First-principles data

alpha-titanium, neutral H_{i}, under +2.4% of biaxial strain in the (0001) plane, 36-atom cell by GGA-PBE => density of states within about 0.4 eV of the Fermi level 1.272 states/eV per atom
MgCd2S2Se (Cm), neutral Va_{Se}, under -2.4% of biaxial strain in the (11-20) plane (on the ordered crystal's own axes), 24-atom cell by GGA-PBEsol => calculated widest gap near the Fermi level 1.217 eV, calculated gap between filled and empty levels 1.217 eV
ScAg2Al(110) slab (Fm-3m), 4.6 Å film by GGA-PBEsol => mean distance to the nearest neighbour 2.734 Å, distance between the film's outermost nuclei 2.396 Å, shortest distance between two atoms 2.717 Å
PtPd3SiGe3 (Pm), neutral Va_{Si}, 32-atom cell by GGA-PBE => mean outward shift of the defect site's first shell of neighbours 0.090 Å, largest shift of a host atom 0.157 Å
TiS2 (titanium disulphide) (P-3m1) by PBE+D3(BJ) => volume 17.9 Å³ per atom [experiment: volume = 18.96 Å³/atom (diffraction)]
VPt2Se6 (C2/m) by PBE+D3(BJ) (remark: doubtful: the cell's symmetry or starting geometry may have kept it from a lower structure) => net moment 0.16 μB per atom
L11 PtPd by PET-OMAD-S (machine-learned potential) => energy of formation -0.05 eV per atom
θ-aluminum(III) oxide (C2/m) by SevenNet-0 (machine-learned potential) => energy of formation -3.04 eV per atom [experiment: Al2O3 (α (corundum), R-3c): formation enthalpy = -1669.8 kJ/mol, or -3.4612 eV/atom (298 K)]
Bi2P2Te2S (P2/m) by GGA-PBEsol => mean distance from Te to its 3 nearest neighbours 2.823 Å, mean distance from S to its 3 nearest neighbours 2.445 Å
Pb3ZrHfTiO9 (Pm) by MACE-MPA-0+D3(BJ) (machine-learned potential) (remark: doubtful: the cell and its end members may not have kept one structure) => energy of mixing from Pb3ZrTi2O9 and Pb3ZrHf2O9 in the Pm structure 1.094 meV/atom
Ge2SiN4(010) slab (P21/m), 4.6 Å film by GGA-PBE => ionization potential 6.01 eV
SnSi5C6 (P3m1), neutral Va_{Si} (site 5 of 5), 36-atom cell by GGA-PBE => mean outward shift of the defect site's first shell of neighbours 0.265 Å, largest shift of a host atom 0.294 Å
MgZnTe2 (P3m1), In substituting for Zn, under -0.8% of biaxial strain in the (0001) plane, 11.1% In by GGA-PBEsol (remark: doubtful) => net spin moment of the cell 0.456 μB, largest spin moment on one atom 0.073 μB
Si2GeN4 (Imma) by GGA-PBEsol => mean distance from Si to its 4 nearest neighbours 1.850 Å
LaPd2Zn(10-10) slab (P63/mmc), 11.4 Å film by GGA-PBEsol => work function 3.41 eV
Ru2RhPt (P3m1), Co substituting for Ru (next to 3 Pt and 9 Ru), 6.25% Co by GGA-PBE => density of states within about 0.4 eV of the Fermi level 1.245 states/eV per atom
demicheleite-(I) (bismuth thioiodide) by LAK => calculated smallest direct gap 2.404 eV [experiment: smallest direct gap = 1.63 eV (room-temperature photoluminescence peak)]
Hf2ZrSSe5 (Cm) by r²SCAN+D3(BJ) => shear modulus (Hill average) 24.46 GPa, Young's modulus (Hill average) 59.37 GPa, highest zone-centre vibration of the computed cell 293.8 cm⁻¹, energy of mixing from Hf3SSe5 and Zr3SSe5 in the Cm structure -0.867 meV/atom, Poisson's ratio (Hill average) 0.214
CaPbMg4S6O24 (P-3) by SevenNet-l3i5 (machine-learned potential) => energy of formation -1.91 eV per atom
HfTiS2Se2 (P3m1) by HSE => calculated widest gap near the Fermi level 0.788 eV, calculated gap between filled and empty levels 0.788 eV
rocksalt lutetium monosulfide (Fm-3m) by GGA-PBE => volume 19.5 Å³ per atom [experiment: volume = 19.12 Å³/atom (diffraction)]
Ga2AlAsSb2(100) slab (Imm2), 8.6 Å film by PET-MAD-S 1.6+D3(BJ) (machine-learned potential) => surface energy 0.76 J/m²
MgTaNbO6 (P-421m), (100) surface, 4.7 Å film by GGA-PBEsol => surface energy 1.02 J/m²
T2-MgAl2C2, Ag_{Mg}, 1 in 9 by r²SCAN => lattice constant a 3.378 Å, lattice constant c 5.801 Å, mean distance from the doped site to its 12 nearest neighbours 2.685 Å, change in volume per atom 0.970 %
MgSiN2 (magnesium silicon nitride) (R3m) by GGA-PBEsol => lattice constant a 3.074 Å, lattice constant c 15.91 Å, density 3.077 g/cm³, mean distance to the nearest neighbour 1.784 Å, shortest distance between two atoms 1.641 Å [experiment: MgSiN2 (Pna21): density = 3.12 g/cm³ (X-ray density, X-ray powder diffraction)]
MnFeB2(100) slab (Pmn21), 8.9 Å film by GGA-PBEsol => net moment 0.78 μB per atom
fcc elemental ruthenium(111) slab, 10.9 Å film by RPBE (remark: doubtful: it includes the strain energy of another functional's geometry) => surface energy 2.16 J/m²
Sn3GeHfSiN8 (Pm) by GGA-PBE => mean electron mass 0.22 electron masses
In2Ga2MgCdO8 (Pm) by MACE-MPA-0+D3(BJ) (machine-learned potential) => shear modulus (Hill average) 45.40 GPa, Young's modulus (Hill average) 123.3 GPa, highest zone-centre vibration of the computed cell 607.7 cm⁻¹, energy of mixing from InGaMgO4 and InGaCdO4 in the R3m structure 7.162 meV/atom, Poisson's ratio (Hill average) 0.358, longitudinal speed of sound in a polycrystal 5.839 km/s
WMoTe4 (C2/m), 2D sheet, 1 layer by HSE06@PBE => ionization potential 4.86 eV
MgZnO2(11-20) slab (P3m1), 9.9 Å film by GGA-PBE => ionization potential 5.77 eV
Co2CuAuIn3Al3 (Pm) by GGA-PBE => volume 17.4 Å³ per atom